DFT results

Formula  Space group  Method  Volume [Å³/atom]  expt.
TaCo3  Pmmn  DFT-r2SCAN  12.2  TaCo3 (Pm-3m): volume = 12.36 Å³/atom (diffraction)